{"formula": "HfSnSSe3", "sg": "No. 156", "xc": "DFT-LDA", "formation energy [eV/atom]": -0.87}
{"formula": "Ti5NiSnGe", "sg": "Amm2", "xc": "PET-OMat-S (machine-learned potential)", "formation energy [eV/atom]": -0.32}
{"formula": "rutile-type RuO2", "observed": "formation enthalpy = -305.1 kJ/mol (298 K, Kubaschewski thermochemical tables)", "xc": "DFT (PBEsol)", "remark": "doubtful: it includes the strain energy of another functional's geometry", "formation energy [eV/atom]": -1.14}
{"formula": "In4AlSb5", "sg": "Imm2", "xc": "DFT (PBE)", "formation energy [eV/atom]": -0.13}